DFT results

orthorhombic CsTiOSe [Pmm2], cell parameters taken from RbTiOSe by PW91+U => magnetic moment 0.25 μB per atom
ScVTe<sub>10</sub>, ultrathin sheet by GGA-PBE => magnetic moment 0.06 μB per atom
trigonal Hf<sub>3</sub>Cr<sub>3</sub>C<sub>4</sub> [P3m1] by r²SCAN => magnetic moment 0.67 μB per atom
VFeCoGe [F-43m], -2.25% uniaxial strain along [111], other dimensions held by LAK => magnetic moment 0.50 μB per atom; vs observed: unstrained VFeCoGe (alloy, Im-3m): saturation moment per atom = 0.4481 μB (100 K, magnetization isotherm to 3 T)
trigonal VSnTe<sub>4</sub> [P-3m1] by PBE+D3(BJ) => magnetic moment 0.23 μB per atom
trigonal Co<sub>2</sub>Ag [P-3m1] by GGA-PBE => magnetic moment 1.12 μB per atom
Li6FePb2 [P-62m] by GGA-PBEsol => magnetic moment 0.27 μB per atom
rhombohedral Mn<sub>2</sub>NiMoO<sub>6</sub> [R3] by r²SCAN => magnetic moment 0.20 μB per atom
monoclinic Li<sub>4</sub>RuIrO<sub>6</sub> [C2], (010) in-plane biaxial strain of +2.4% by HSE => magnetic moment 0.25 μB per atom
monoclinic Na<sub>2</sub>NiTiO<sub>4</sub> [P2/m], (100) in-plane biaxial strain of +1.5% by PBEsol+U => magnetic moment 0.25 μB per atom
tetragonal Mn<sub>6</sub>AuAlC<sub>2</sub> [P4/mmm], cell parameters taken from Mn<sub>6</sub>CuAlC<sub>2</sub> by GGA-PBE => magnetic moment 1.02 μB per atom
cubic Mn<sub>3</sub>GaN [Pm-3m], AFM, alternating (111) planes by r²SCAN => magnetic moment 0.00 μB per atom